Calculated properties

FePtGa (space group P63/mmc, hexagonal) by r2SCAN → volume 14.3 Å³ per atom
Sn3S4 (space group P21/c) by HSE06+D3 → volume 23.0 Å³ per atom
Fe2Co3 (space group I4/mmm, tetragonal) by r2SCAN → volume 11.3 Å³ per atom
Li2CdGeS4 (space group I-4, tetragonal) by r2SCAN → volume 21.5 Å³ per atom; vs measured: Li2CdGeS4 (Pmn21): volume 21.10 Å³/atom (296 K, diffraction)
TaV3Te2 (space group C2/m, monoclinic) by PBEsol → volume 17.8 Å³ per atom
double perovskite LiSr2ReO6 (space group I4/m, tetragonal) by r2SCAN → volume 12.2 Å³ per atom
CaFe3Ti4O12 (space group Im-3, cubic) by HSE06 → volume 10.3 Å³ per atom
ScPt5Ge (space group P4/mmm, tetragonal) by r2SCAN → volume 16.3 Å³ per atom
CaSO3 (space group P21/c, monoclinic) by r2SCAN → volume 13.6 Å³ per atom
Mo2CdB2 (space group I-4m2, tetragonal) by r2SCAN → volume 12.4 Å³ per atom
NaBa2AlO4 (space group Cmc21, orthorhombic) by r2SCAN → volume 16.8 Å³ per atom
Tl3Nd3WO12 (space group R3, rhombohedral) by r2SCAN → volume 14.7 Å³ per atom
Na6Ga3Al3Te4O24 (space group I-43d) by r2SCAN → volume 11.6 Å³ per atom
Sc6Pd16Ge7 (space group Fm-3m) by r2SCAN → volume 16.3 Å³ per atom
Ga19B5N24 (space group P1, triclinic), non-spin-polarized by r2SCAN → volume 10.6 Å³ per atom
ordered CdTe0.75Se0.25 (space group I-42m, tetragonal) by r2SCAN → volume 33.6 Å³ per atom
SbO2(OH)·H2O (space group Pc, monoclinic) by r2SCAN+rVV10 → volume 8.4 Å³ per atom
Ba4Te3Br (space group I4/mmm, tetragonal) by r2SCAN+rVV10 → volume 41.2 Å³ per atom
RbGa2AlF8 (space group Cmme) by r2SCAN+rVV10 → volume 13.5 Å³ per atom
delafossite CuAlO2 (space group R-3m, rhombohedral) by HSEsol → volume 9.7 Å³ per atom; vs measured: volume 10.04 Å³/atom (diffraction)
RbPt8Si8 (space group P422) by r2SCAN → volume 18.9 Å³ per atom
CaMgSnS4 (space group P2/m, monoclinic) by r2SCAN+rVV10 → volume 22.3 Å³ per atom
Ba2WO3F4 (space group Cc) by r2SCAN+rVV10 → volume 15.4 Å³ per atom; vs measured: volume 15.59 Å³/atom (diffraction)
Sr5O4 (space group P4/nmm, tetragonal) by r2SCAN+rVV10 → volume 20.0 Å³ per atom
YbHgSn2P2 (space group P-3m1, trigonal) by r2SCAN+rVV10 → volume 24.3 Å³ per atom
FeGe16Si6O44(PO4) (space group C2, monoclinic) by HSEsol → volume 13.3 Å³ per atom
Ni3GaTe2 (space group P63/mmc) by r2SCAN → volume 17.6 Å³ per atom
YHfRu2 (space group Fm-3m, cubic) by r2SCAN → volume 18.0 Å³ per atom
KNaAl2Te2S2 (space group C2/c) by r2SCAN+rVV10 → volume 29.0 Å³ per atom
ordered Sr0.25Ca0.75Zr4C3N2 (space group R-3m, rhombohedral) by r2SCAN → volume 13.3 Å³ per atom
Yb3Ga2Si3O12 (space group Ia-3d, cubic) by r2SCAN → volume 11.0 Å³ per atom
Ti6RhGa (space group Pm-3, cubic) by r2SCAN → volume 16.0 Å³ per atom